Computed values

Formula & Space group & Case & Functional & Remark & Result & measured \\
\hline
monoclinic Mn$_2$OS & P2$_1$/m, monoclinic & (100) in-plane biaxial strain of -0.8% & GGA-PBEsol & - & longest distance from O to its first shell of neighbours 2.176 Å; strain normal to the (100) plane 0.727 % & - \\
tetragonal Ba-Zr-Pb compound BaZrPb$_6$ & P4/mmm, tetragonal & - & GGA-PBEsol & - & calculated band gap 0.0 eV & - \\
Si2CGe & P-4m2 & -1% biaxial strain in the (001) plane & GGA-PBE & - & density of states within about 0.2 eV of the Fermi level 0.227 states/eV per atom; energy relative to the unstrained cell 2.331 meV/atom; mean in-plane stress, positive in tension -2.223 GPa & - \\
hexagonal Laves phase HfAl$_2$ & - & (0001) in-plane biaxial strain of +1% & r²SCAN & doubtful: the average over energy may be far from the value at the Fermi level itself, and can even change the other way & density of states within about 0.4 eV of the Fermi level 0.333 states/eV per atom & - \\
monoclinic Bi$_4$SSe$_3$I$_4$ & Pm, monoclinic & - & PBE+D3(BJ) & - & mean distance from the Bi site to its first shell of neighbours 2.943 Å & - \\
cubic lanthanum selenide LaSe & Fm$\bar{3}$m, cubic & fixed LaS cell & GGA-PBEsol & - & mean distance to the nearest neighbour 2.903 Å; mean distance from the Se site to its 6 nearest neighbours 2.903 Å & - \\
cubic Al-Mn compound AlMn & Pm$\bar{3}$m, cubic & - & RPBE & not the ground state & volume 14 Å³/atom & - \\
trigonal magnesium zinc oxide Mg$_2$ZnO$_3$ & P$\bar{3}$m1, trigonal & (0001) in-plane biaxial strain of -1.6% & GGA-PBEsol & - & strain normal to the (0001) plane 0.859 % & - \\
rock-salt TiN & Fm-3m & - & GGA-PBEsol & without LO-TO splitting & top optical phonon 536 cm-1 & - \\
alpha-GeSe & Pnma & +2% biaxial strain in the (100) plane & HSE06@PBE & - & calculated smallest direct gap 1.524 eV & unstrained GeSe (orthorhombic layered, Pnma): smallest direct gap = 1.21 eV (300 K, photoreflectance) \\
orthorhombic indium gallium aluminum phosphide In$_3$GaAlP$_5$ & Imm2, orthorhombic & +1.8% shear deformation between [100] and [010] & r²SCAN & - & hole mass (harmonic mean over directions) 0.238 m_e; energy relative to the unstrained cell 0.660 meV/atom; shear stress 0.498 GPa & - \\
tetragonal yttrium niobium oxide YNbO$_4$ & I$\bar{4}$m2, tetragonal & - & MACE-MPA-0 (machine-learned potential) & - & energy of formation -3.2 eV/atom & - \\
monoclinic platinum cobalt iridium silicide Pt$_2$CoIrSi$_4$ & Pm, monoclinic & - & PET-OMat-S (machine-learned potential) & - & bulk modulus 190 GPa & - \\
PtFeNi2 & Pmmm & - & GGA-PBE & not the ground state & net moment 0.0 μB/atom & - \\
orthorhombic lithium manganese oxide LiMnO$_2$ & Fddd, orthorhombic & (001) in-plane biaxial strain of -2.25% & GGA-PBEsol & - & net moment 0.0 μB/atom & - \\
tin molybdenum telluride SnMoTe$_4$ & - & ultrathin sheet & LDA & - & work function 5.1 eV & - \\
orthorhombic CuBiTeCl$_2$ & Cmcm, orthorhombic & - & optB88-vdW & - & lowest optical phonon at the zone centre (negative if imaginary) -42.26 cm⁻¹ & - \\
MgNiO2 & R-3m & +2.4% biaxial strain in the (0001) plane, other dimensions held & PW91 & - & net moment 0.0 μB/atom & - \\
orthorhombic barium zinc sulfide Ba$_2$ZnS$_3$ & Pnma, orthorhombic & - & HSE06@PBE & - & calculated smallest direct gap 2.990 eV & band gap = 3.18 eV (powder, optical absorption spectrum) \\
ordered In0.25Ga0.25Al0.5Sb & Pmm2 & - & LDA & - & mean electron mass 0.12 m_e & - \\
cubic silver selenide AgSe & F$\bar{4}$3m, cubic & - & LDA & - & calculated band gap 0.0 eV & - \\
NbRu2 & Fd-3m & - & PET-MAD-S 1.6 (machine-learned potential) & - & volume 15 Å³/atom & - \\
TlGeI3 & P21/m & - & GGA-PBE & - & density 5.175 g/cm³; mean distance to the nearest neighbour 2.970 Å; lattice constant a 6.187 Å; lattice constant b 8.584 Å; lattice constant c 8.459 Å; β of the conventional cell 110.0 ° & - \\
monoclinic yttrium gallium aluminum nitride YGaAl$_2$N$_4$ & C2/m, monoclinic & -0.5% uniaxial deformation along [100] & GGA-PBEsol & - & volume 10 Å³/atom & - \\
Zn2Hg2S2TeSe & Pm & -1% biaxial strain in the (001) plane & Stillinger-Weber (force field) & - & volume 25 Å³/atom & - \\
monoclinic InP$_3$O$_9$ & Cc, monoclinic & - & GGA-PBE & - & volume 14 Å³/atom & volume = 13.12 Å³/atom (diffraction) \\
zinc-blende AlP & F-43m & +0.8% uniaxial strain along [110] & GGA-PBE & - & calculated smallest direct gap 3.193 eV & unstrained AlP (F-43m): smallest direct gap = 3.62 eV (experimental value from Madelung's handbook) \\
tetragonal barium manganese antimonide BaMnSb$_2$ & I4/mmm, tetragonal & (001) in-plane biaxial strain of +2% & GGA-PBEsol & - & lattice constant a 4.466 Å; lattice constant c 23.54 Å; density 6.167 g/cm³; mean distance to the nearest neighbour 3.021 Å; shortest distance from Mn to its first shell of neighbours 2.697 Å; longest distance from Mn to its first shell of neighbours 2.697 Å & unstrained BaMnSb2 (I4/mmm): a = 4.53, c = 24.34 Å (diffraction) \\
rhombohedral indium aluminum oxide InAlO$_3$ & R3c, rhombohedral & (0001) in-plane biaxial strain of +3% & PBE0@PBE & - & calculated band gap 4.1 eV & - \\
Na2CoO2 & C2/c & - & r²SCAN & - & net moment 0.2 μB/atom & - \\
rhombohedral tin silicide SnSi$_3$ & R3m, rhombohedral & - & GFN1-xTB (tight binding) & - & volume 24 Å³/atom & - \\
hexagonal Mn$_2$OTe & P$\bar{6}$m2, hexagonal & - & HSE & - & largest spin moment on one atom 4.331 μB & - \\